DFT results

Crystal, Space group, System, Method, Remark, Result, lab value
triclinic Si₉Ge₃N₁₆, P1, "neutral V_N defect (site 3 of 16), cell size N_atoms = 28", r2SCAN, -, theoretical largest energy gap near the Fermi level 1.461 eV; theoretical gap between the highest occupied and lowest unoccupied levels 0.853 eV, -
monoclinic NbWTi₂O₈, Cm, -, PBEsol, doubtful: the cell isn't fully relaxed, polycrystalline transverse sound velocity 3.496 km/s; Debye temperature from elastic constants 506.0 K, -
GaAlO3, R3c, "(11-20) surface, 7.3 Å film", PBEsol, -, mean nearest-neighbour distance 1.846 angstrom; slab thickness between the outermost nuclei 6.850 angstrom; min. internuclear distance 1.759 angstrom, -
triclinic CdZnTe₂, P1, "neutral V_Zn defect (site 1 of 2), 32-atom simulation cell, with respect to the elemental phases", PBEsol, -, formation energy 2.27 eV, -
(112̄0) rhombohedral Al₂NP surface, R3m, t_film = 3.4 Å, PBE+D3(BJ), -, EA 2.95 eV, -
Ga₃TeSe₂, -, atomically thin sheet, LDA, -, VBM depth below vacuum 5.67 eV, -
rhombohedral Ga₅AlAs₃Sb₃, R3, -, MS2, -, density of electronic states g(E) within roughly 0.4 eV on either side of the Fermi level 0.031 states/eV per atom, -
monoclinic SnSi₃CGe₃, Pm, "As_Ge defect (next to 2 Si and 2 Sn), 16.7% As doping", PBEsol, -, unit-cell edge length a 6.550 angstrom; unit-cell parameter b 3.814 angstrom; unit-cell edge length c 6.681 angstrom; avg. dopant–NN distance (4 neighbors) 2.502 angstrom; relative change in volume per atom 0.402 %, -
orthorhombic Ga₄PAs₂Sb, Pmm2, -, PBEsol, -, bulk elastic modulus 68 GPa, -
(010) monoclinic In₆P₃Sb₂As surface, Cm, t_film = 6.5 Å, SevenNet-0 (machine-learned potential), -, surface energy per unit area 0.34 J/m^2, -
GaSe, P-6m2, -, r2SCAN+rVV10, -, theoretical electronic band gap 1.20 eV, band gap 2.0 eV (300 K)
Si3CGe2, P3m1, -, r2SCAN, -, density of electronic states g(E) within roughly 0.2 eV on either side of the Fermi level 0.111 states/eV per atom, -
trigonal MoSSe, P3̄m1, "atomically thin sheet, 2-layer stack", HSE06@PBE, -, VBM depth below vacuum 5.95 eV, -
monoclinic WSeS, C2/m, "Sb_Se defect (site 1 of 2), 1 of 8 replaced", HSE06, -, theoretical largest energy gap near the Fermi level 1.286 eV; theoretical gap between the highest occupied and lowest unoccupied levels 0.000 eV, "WSeS (P3m1): optical gap 1.9 eV (film, 1 layer, 0 K, photoluminescence)"
trigonal In₃Al₃N₄P₂, P3m1, "neutral V_In defect (site 2 of 3), 36-atom simulation cell, with respect to the elemental phases", PBE+D3, -, formation energy -0.61 eV, -
inverse spinel Cd₂SnO₄, Imma, "Bi_Cd defect (4-fold site), 1 of 8 replaced", r2SCAN, -, theoretical largest energy gap near the Fermi level 1.268 eV; theoretical gap between the highest occupied and lowest unoccupied levels 0.000 eV, -
tetragonal Ba₂ZrSnO₆, P4/mmm, -, PBEsol, -, V/N 14.3 Å3/atom, -
tetragonal MgCdSi₂As₄, I4̄, -, AM05, doubtful: it includes the strain energy of another functional's geometry, formation energy -0.19 eV per atom, -
trigonal NbMoSe₄, P3̄m1, "Ta_Nb defect, 25% Ta doping", PBE+D3(BJ), -, density of electronic states g(E) within roughly 0.4 eV on either side of the Fermi level 0.375 states/eV per atom, -
Bi₃Sb₃Se₈S, -, atomically thin sheet, SevenNet-0 (machine-learned potential), -, formation energy -0.34 eV per atom, -
tetragonal Ti₃Nb, I4/mmm, -, PBEsol, doubtful: it includes the strain energy of another functional's geometry, formation energy 0.08 eV per atom, -
orthorhombic CrMnSb₂, Pnnm, "vanadium-on-Cr substitution, 25% V doping", PBEsol, -, density of electronic states g(E) within roughly 0.4 eV on either side of the Fermi level 0.654 states/eV per atom; cell spin magnetic moment 21.03 Bohr magnetons; largest local magnetic moment (spin contribution) 2.977 Bohr magnetons, -
Al2PAs, P3m1, "neutral As vacancy (site 2 of 2), 32-atom cell, from the pure elements", r2SCAN, doubtful: it includes the strain energy of another functional's geometry, formation energy 4.60 eV, -
(112̄0) rhombohedral Al₄C₂Si surface, R3̄m, t_film = 8.9 Å, PBE, -, workfunction 4.06 eV, -
rhombohedral CdGeCl₆, R3, "atomically thin sheet, 2-layer stack", PBE+D3, doubtful, EA 5.23 eV, -
full-Heusler TiCo₂Sn, -, "Pd_Co defect, 1 of 16 replaced", PBEsol, -, unit-cell edge length a 6.030 angstrom; avg. dopant–NN distance (8 neighbors) 2.666 angstrom; relative change in volume per atom 1.349 %, -
rhombohedral Ca₂SiCO₆, R32, -, r2SCAN, -, V/N 13.2 Å3/atom, -
tetragonal YRh₂Si₂, I4/mmm, "Pt_Rh defect, 1 of 10 replaced", rSCAN, doubtful: it includes the strain energy of another functional's geometry, energy of substitution 0.16 eV, -
monoclinic W₄SSe₇, Cm, "atomically thin sheet, 2-layer stack", rev-vdW-DF2, -, hole effective mass (harmonic mean over directions) 1.348 m_e, -
AlN, F-43m, "Se substituting for N, 1 in 27", PET-OMat-S (machine-learned potential), -, energy of substitution 3.71 eV, -
orthorhombic CdHgSeTe, Pmm2, "Br_Te defect, 25% Br doping", r2SCAN, -, unit-cell edge length a 4.588 angstrom; unit-cell parameter b 4.464 angstrom; unit-cell edge length c 6.423 angstrom; avg. dopant–NN distance (4 neighbors) 3.046 angstrom; relative change in volume per atom 1.868 %, -
orthorhombic MgSn₃O₄, Pmm2, -, MACE-MPA-0+D3(BJ) (machine-learned potential), without LO-TO splitting, maximum zone-center phonon frequency (no LO-TO splitting) 591 cm^-1, -